Computed values

With PBE, we obtain for titanium dioxide [Pnma] a mean atomic volume of 17 Å3/atom. Experiment gives TiO2 (P42/mnm) a volume of 10.39 Å³/atom (diffraction).

Calculations on LaCuAl$_{3}$ [I4mm] with PBE yield a mean atomic volume of 20 Å3/atom.

With PET-OMat-S (machine-learned potential), we obtain for TiRuNiGa [P4mm] a mean atomic volume of 14 Å3/atom.

Calculations on RuIrO$_{4}$ [P2$_{1}$/c] ((001)-plane biaxial strain: -4.5%) with PBEsol yield a mean atomic volume of 9 Å3/atom.

With PBEsol, we obtain for TiWCu$_{2}$ [P4/mmm] a mean atomic volume of 14 Å3/atom.

Calculations on copper sulfate [F$\bar{4}$3m] with LDA yield a mean atomic volume of 19 Å3/atom. As measured, CuSO4 (Pnma) has a volume of 11.27 Å³/atom (100 K, diffraction).

Calculations on SnGeSi2O8 [P1] (+1% biaxial strain in the (001) plane) with PET-MAD-S 1.6 (machine-learned potential) yield a mean atomic volume of 15 Å3/atom.

Calculations on Sn$_{2}$GeTe$_{3}$ [P$\bar{3}$m1] (+2.4% strain applied along the [1$\bar{1}$00] axis) with PBE yield a mean atomic volume of 32 Å3/atom.

Calculations on Hf$_{3}$SnO$_{8}$ [Amm2] with MACE-MPA-0 (machine-learned potential) yield a mean atomic volume of 11 Å3/atom.

With PBEsol, we obtain for Li$_{3}$Ga [Fm$\bar{3}$m] a mean atomic volume of 16 Å3/atom.

With MACE-MPA-0 (machine-learned potential), we obtain for PbCdSSe [P4/mmm] a mean atomic volume of 26 Å3/atom.

Calculations on Ga3AlAs2Bi2 [Pm] (-2% biaxial strain in the (001) plane) with PBE yield a mean atomic volume of 28 Å3/atom.

Calculations on Ga4P3As [Amm2] (at 3 GPa) with r2SCAN yield a mean atomic volume of 20 Å3/atom.

With LDA, we obtain for InBAl$_{2}$As$_{4}$ [Pm] (-2.4% strain applied along the [100] axis) a mean atomic volume of 21 Å3/atom.

With PBEsol, we obtain for MnFe$_{5}$Ni$_{6}$ [P4/mmm] ((001)-plane biaxial strain: -3%) a mean atomic volume of 10 Å3/atom.

Calculations on Ga2ScInO6 [R3] with r2SCAN yield a mean atomic volume of 11 Å3/atom.

With PBE, we obtain for Ag$_{3}$AuIn$_{4}$N$_{4}$I$_{4}$ [C2] a mean atomic volume of 25 Å3/atom.

With rigid-ion Morse (force field), we obtain for SnGe$_{2}$O$_{6}$ [C222] a mean atomic volume of 19 Å3/atom.

With PET-MAD-S 1.6 (machine-learned potential), we obtain for aluminum antimonide [Pa$\bar{3}$] a mean atomic volume of 27 Å3/atom. In experiments on AlSb (F-43m), the volume is 28.86 Å³/atom (diffraction).

Calculations on NiAs-type chromium antimonide [P6$_{3}$/mmc] with SevenNet-l3i5 (machine-learned potential) yield a mean atomic volume of 20 Å3/atom. In the lab, it shows a volume of 19.88 Å³/atom (diffraction).

Calculations on orthorhombic tridymite (silica) [C222$_{1}$] with PBE yield a mean atomic volume of 16 Å3/atom. In experiments on it, the volume is 15.08 Å³/atom (diffraction).

Calculations on cubic indium phosphide [F$\bar{4}$3m] with r2SCAN yield a mean atomic volume of 26 Å3/atom. As measured, it has a volume of 25.27 Å³/atom (diffraction).

With LAK, we obtain for TiNbSi2 [R-3m] a mean atomic volume of 17 Å3/atom.

With PBE, we obtain for silicon carbide [Imm2] a mean atomic volume of 11 Å3/atom. Measurements on SiC (R3m) find a volume of 10.35 Å³/atom (diffraction).

Calculations on Pt$_{2}$S$_{2}$SeTe [P3m1] with rVV10 yield a mean atomic volume of 22 Å3/atom.

With PBE, we obtain for Hf$_{2}$TiMoN$_{4}$ [P4mm] a mean atomic volume of 11 Å3/atom.

With PBEsol, we obtain for Rb$_{2}$MnTe$_{2}$ [Ibam] (under 2 GPa pressure) a mean atomic volume of 35 Å3/atom. In the lab, Rb2MnTe2 (Ibam) at ambient pressure shows a volume of 39.08 Å³/atom (diffraction).

With EAM (force field), we obtain for FePtNi$_{2}$ [Pmm2] (-0.75% strain applied along the [100] axis) a mean atomic volume of 12 Å3/atom.

With PBE, we obtain for ZrV$_{2}$H$_{4}$ [I4$_{1}$/a] ((110)-plane biaxial strain: +1.2%) a mean atomic volume of 8 Å3/atom.

With PBEsol, we obtain for RuIr$_{2}$VO$_{8}$ [Cmm2] a mean atomic volume of 10 Å3/atom.

Calculations on Ga$_{2}$TiO$_{5}$ [C2/c] (+0.8% strain applied along the [010] axis) with optB88-vdW yield a mean atomic volume of 11 Å3/atom.

With PBEsol, we obtain for CrMoNi$_{6}$ [P$\bar{6}$m2] (under 2.5 GPa pressure) a mean atomic volume of 11 Å3/atom.